Computed values

r²SCAN predicts that the (101) Sr2ZnMoO6 surface (space group I4/m, No. 87) has a surface energy of 1.02 J/m².

r²SCAN+rVV10 predicts that FeTaTe3 (space group P21/m) has a volume of 26.8 Å^3/atom. When FeTaTe3 (P21) is measured, the volume is 25.28 Å³/atom (diffraction).

HSE06 gives juangodoyite Na2Cu(CO3)2 a calculated E_gap of 3.75 eV.

r²SCAN gives Li3Al2 (space group R-3m, No. 166) an orientationally averaged coefficient of linear thermal expansion αL at 300 K from fully quasiharmonic r²SCAN calculations of 27.9 ×10⁻⁶ K⁻¹, a percentage of the positive CTE contribution offset by negative-Grüneisen modes at 300 K (r2SCAN) of 0.00 %, a lowest linear thermal expansion coefficient in any direction at 300 K (r2SCAN) of 21.5 ×10⁻⁶ K⁻¹ and a maximum coefficient of linear thermal expansion in any direction at 300 K (r2SCAN) of 33.2 ×10⁻⁶ K⁻¹.

r²SCAN gives AuScO2 (space group P63/mmc) a modulus of rigidity (G) of 44 GPa and a tensile modulus of 121 GPa.

HSE06 predicts that zinc-blende ZnTe has a calculated Eg (direct) of 2.24 eV and a calculated electronic band gap Eg with SOC included of 1.93 eV. Measurements on it find a band gap of 2.39 eV (2 K) and a band gap of 2.26 eV (cubic, 300 K).

HSE06 predicts that Li2MgH4 (space group Cmmm, No. 65) has a calculated E_gap of 5.04 eV.

r²SCAN predicts that the (114) Pd4InSi surface (space group Pnma, No. 62) has a work function of 4.74 eV.

diffusion Monte Carlo on cohesion (with LDA's fixed nodes) predicts that BaCd2Cl6 (space group P-31m, No. 162) has a DMC atomization energy per atom of 3.14 eV atom⁻¹.

r²SCAN gives the (010) face of β-GaO(OH) (space group Pmn21, No. 31) an IP of 5.51 eV.

PBEsol gives spinel CuTi2S4 (space group Fd-3m, No. 227) an enthalpy of formation of -1.23 eV atom⁻¹.

r²SCAN gives Sc4GeS2 (space group I41/amd, No. 141) an incompressibility of 92 GPa.

the RPA on formation and cohesion (on r²SCAN's orbitals) gives Ga2Hf5N3 (space group R-3m, No. 166) a ΔEf^RPA of -1.25 eV atom⁻¹ and an atomisation energy per atom within the random phase approximation (RPA) of 6.40 eV atom⁻¹.

r²SCAN gives NbMo2O6 (space group P42/mnm, No. 136) a volume of 11.5 Å^3/atom.

a search for other structures (r²SCAN, from learned potentials' guesses) gives Ta3NiB3 (space group Cmcm, No. 63) an energy difference E(lowest other structure found) − E(crystal) of 99 meV/atom.

r²SCAN gives the (0001) CuGeAsSe surface (space group R3m, No. 160) a surface energy of 0.37 J/m².

HSE06 predicts that Mg4Te3Se (space group Pmn21) has a calculated E_gap of 3.27 eV.

r²SCAN gives the (102) DyPt2Si2 surface (space group I4/mmm, No. 139) a surface energy of 1.34 J/m².

r²SCAN+rVV10 gives BaZnOS (space group Cmcm, No. 63) a modulus of rigidity (G) of 41 GPa and a tensile modulus of 103 GPa.

r²SCAN+U predicts that K2Mo2O7 (space group P-1) has an incompressibility of 32 GPa.

r²SCAN predicts that Mg2SbN3 (space group C2/m, No. 12) has a modulus of rigidity (G) of 137 GPa and a tensile modulus of 323 GPa.

PBEsol+DMFT at 600 K with U = 7.9 eV and a fixed double counting predicts that Hf2Co7 (space group Fmmm, No. 69) (u: 7.9, double counting: fixed, bands: pbesol, kelvin: 600) has a magnetic-ion contribution to the states at the poorer edge of the DMFT gap (0 if there is no gap or a wide band sets it) of 0.00 %.

HSE06 gives BiSb3Se6 (space group P21/m, No. 11) a calculated Eg (direct) of 1.08 eV.

the RPA on formation and cohesion (on r²SCAN's orbitals) gives Fe2MnAl (space group I4/mmm, No. 139) (remark: from α-Mn) a ΔEf^RPA of -0.099 eV atom⁻¹.

r²SCAN+rVV10 predicts that AgHg2GaSe4 (space group I-42m) has a first-step gravimetric O2 capacity of 2.7 %.

r²SCAN gives Li8La4TiNb7O28 (space group Cm, No. 8) a density of 5.14 g/cm3, an energy above the convex hull of competing phases of 32 meV/atom, a cohesion energy of 6.31 eV atom⁻¹ and a total density of states (TDOS) at EF of 0.09 per eV per atom.

HSE06 gives LiCdSb (space group F-43m, No. 216) a calculated Eg (direct) of 0.98 eV.

r²SCAN predicts that the (130) HfTi2C surface (space group Cmmm, No. 65) has a work function of 4.24 eV.

the RPA on the volume (on r²SCAN's orbitals) gives K2Pb(OH)6 (space group R-3) a V0 (RPA) of 10.88 Å^3/atom.

r²SCAN+U predicts that MgV5O10 (space group P1) has a net magnetization of 0.44 μB/atom.

r²SCAN+rVV10 predicts that γ-Na2BeF4 has a modulus of rigidity (G) of 23 GPa and a tensile modulus of 59 GPa.

r²SCAN+rVV10 gives quartz-type BPO4 (space group P3121, No. 152) a calculated E_gap of 8.08 eV.